InAlN2 (P3m1), on the lattice of GaAlN2 by HSE06@PBE → computed band gap E$_g$ 2.09 eV [measured: Al0.5In0.5N (alloy, wurtzite, P63mc): optical gap = 2.56 eV (film, sputtered on sapphire, degenerate n-type 10^20-10^21 cm-3, Burstein-Moss shifted)]
HfZr3O8 (P-4m2), +5.4% shear strain between [110] and [001] by DFT (PBE) → computed band gap E$_g$ 4.16 eV
NdNi2Ge2 (I4/mmm) by DFT (PBE) → length of lattice vector a 4.137 angstrom, cell length c 10.00 angstrom, density 7.897 g/cm³, mean distance to the closest neighbouring atom 2.546 angstrom [measured: a = 4.12, c = 9.835 Å (powder X-ray diffraction)]
Fe$_2$CoNiB$_4$ (No. 6), -1.5% biaxial strain in the (100) plane by AM05 → electronic density of states near the Fermi level (within about 0.2 eV) 0.494 states/eV per atom, DOS spin polarization near E$_F$ -59.46 %, largest on-site spin moment 0.640 Bohr magnetons